Computed values

1. LiNbO3-type LiTaO3, (0001) in-plane biaxial strain of -4.5%: HSE06@PBE calculated smallest direct gap 5.734 eV [expt.: unstrained LiTaO3 (R3c): smallest direct gap 4.9 eV (298 K)]
2. famatinite Ga3AlAs4: LDA (VWN) calculated smallest direct gap 0.613 eV [expt.: Ga0.75Al0.25As (alloy, F-43m): band gap 1.81 eV (film, 300 K, direct, reflectivity)]
3. Sc3YAlN5 (#160): HSE03 calculated smallest direct gap 1.975 eV
4. CO2 (P6422): HSEsol calculated smallest direct gap 8.717 eV
5. SrSc2TiO6 (#146): HSE06 calculated smallest direct gap 5.189 eV
6. K2SeBr6 (#225): LDA calculated smallest direct gap 1.823 eV
7. Y2O3 (R-3c): PBE calculated smallest direct gap 4.705 eV [expt.: Y2O3 (Ia-3): band gap 5.6 eV (approximate value)]
8. Nb2O5 (Cmmm): PBEsol calculated smallest direct gap 2.172 eV [expt.: Nb2O5 (orthorhombic, Pbam): band gap 3.5 eV]
9. La2Cl3Br3 (Pm), +5.4% shear strain between [010] and [001]: GW (G₀W₀@PBE) (remark: doubtful) calculated smallest direct gap 7.637 eV
10. Al3Se2S, 2D form: LDA calculated smallest direct gap 1.899 eV
11. cotunnite (PbCl2), (010) in-plane biaxial strain of +3.6%: rSCAN (remark: doubtful: the k-points may have missed a band edge, or a crossing of bands) calculated smallest direct gap 4.423 eV [expt.: unstrained PbCl2 (orthorhombic, Pnma): band gap 4.88 eV (298 K)]
12. B8 MgTe, at a pressure of 3 GPa: r2SCAN0 calculated smallest direct gap 4.093 eV [expt.: MgTe (zincblende, F-43m) at ambient pressure: band gap 3.4 eV (direct, low temperature)]
13. Cs2CdSe2O6 (R-3m), on the lattice of Rb2CdSe2O6: PBE+D3(BJ) calculated smallest direct gap 4.375 eV
14. beta-GaS (P63/mmc): HSE06 calculated smallest direct gap 2.592 eV [expt.: smallest direct gap 3.1 eV (hexagonal layered)]
15. Ag2ClBr (#38): HSE06@PBE calculated smallest direct gap 2.743 eV
16. AlBN2 (P3m1): GW (G₀W₀@PBE) calculated smallest direct gap 6.732 eV
17. tetragonal perovskite SrZrO3, +1.6% [001] uniaxial strain, lateral dimensions fixed: HSE06@PBE calculated smallest direct gap 5.492 eV
18. SnWS5 (#5), +4.5% [010]/[100] shear strain: HSE06@PBE (remark: doubtful: the cells may differ in a second way, such as a distortion that only some of them made, so their differences needn't come from the stated change) calculated smallest direct gap 1.158 eV
19. InAlN2 (P-6m2), at 4 GPa: HSE06@PBE calculated smallest direct gap 2.579 eV [expt.: Al0.5In0.5N (alloy, wurtzite, P63mc): optical gap 2.56 eV (film, sputtered on sapphire, degenerate n-type 10^20-10^21 cm-3, Burstein-Moss shifted)]
20. MgZn5O6 (R3), +2% biaxial strain in the (0001) plane: TASK calculated smallest direct gap 2.509 eV
21. rock-salt PbS: GW (G₀W₀@PBE) calculated smallest direct gap 0.624 eV [expt.: smallest direct gap 0.41 eV (rocksalt, 300 K)]
22. 3C-SiC (#216), (110) in-plane biaxial strain of +2.25%: r2SCAN calculated smallest direct gap 4.716 eV [expt.: unstrained SiC (3C, F-43m): smallest direct gap 6.0 eV (298 K)]
23. BiTeCl (P63mc): HSEsol calculated smallest direct gap 1.772 eV [expt.: band gap 0.7 eV (polar hexagonal layered, optical spectroscopy)]
24. 2H-WS2: PBE0@PBE calculated smallest direct gap 2.958 eV [expt.: smallest direct gap 1.98 eV (300 K, A exciton transition energy, exciton binding not added)]
25. Sc3GaO6 (R3): PBE0 calculated smallest direct gap 7.088 eV
26. SnCdSSe (#160): HSE06@PBE calculated smallest direct gap 1.675 eV
27. CuGaSiO4 (#9), +3% biaxial strain in (001), no Poisson relaxation: PBE calculated smallest direct gap 0.954 eV
28. Ba2TiSnO6 (#123): HSE03 calculated smallest direct gap 4.133 eV
29. 2H-AlP, at a pressure of 4 GPa: PBEsol calculated smallest direct gap 2.468 eV [expt.: AlP (zincblende, F-43m) at ambient pressure: smallest direct gap 3.63 eV (4 K, optical)]
30. GaB2P3 (#119): PBE calculated smallest direct gap 0.525 eV
31. Te3O4 (#47), at a pressure of 4 GPa: HSE03 calculated smallest direct gap 1.033 eV
32. Pb3WO5BrCl (#63): PBEsol0 calculated smallest direct gap 4.397 eV